DFT results

At the HSE06 level, Zn2Cu3V [P4/mmm, no. 123] shows a calculated Eg of 0.0 eV.

At the N12 level, AlAu2Zr [Fm-3m, no. 225] shows a DOS within ~0.2 eV of EF of 0.342 states/eV per atom and an average Fermi velocity of 6.892 10⁵ m/s.

According to SevenNet-l3i5 (machine-learned potential), In4Sr2BaO9 [R32, no. 155] has a GH of 38.34 GPa, an E_Hill of 103.0 GPa, a stiffness matrix element C11 of 184.8 GPa, a stiffness matrix element C12 of 85.23 GPa, a stiffness matrix element C13 of 57.51 GPa and a stiffness matrix element C33 of 220.2 GPa.

According to vdW-DF2, InS [Pnnm, no. 58] (-1.2% biaxial strain in the (100) plane) has a V/N of 28 A^3/atom. Experimentally, unstrained InS (Pnnm) has a volume of 23.29 Å³/atom (diffraction).